According to DFT (r2SCAN), Ir4CuNi3 in Fmm2 has an a-axis length of 5.337 angstrom, a cell length b of 8.599 angstrom, a unit-cell parameter c of 8.879 angstrom, a mass density of 16.44 g/cm3 and a mean nearest-neighbour distance of 2.568 angstrom.
At the evGW0@r2SCAN level, triclinic ordered Ta<sub>1.5</sub>Nb<sub>0.5</sub>O<sub>5</sub> in P1, No. 1 (-1.5% uniaxial strain along [100]) shows a theoretical minimum direct band gap of 4.854 eV.
Experimentally, AlAs (F-43m) has a volume of 22.67 Å³/atom (diffraction). At the DFT-LDA level, orthorhombic aluminum arsenide in Cmcm, No. 63 (remark: doubtful) shows a volume of 18 Å³ per atom.
According to PET-OMat-S (machine-learned potential), MgCd2Zn3Te6 in Cm has an incompressibility of 37 GPa.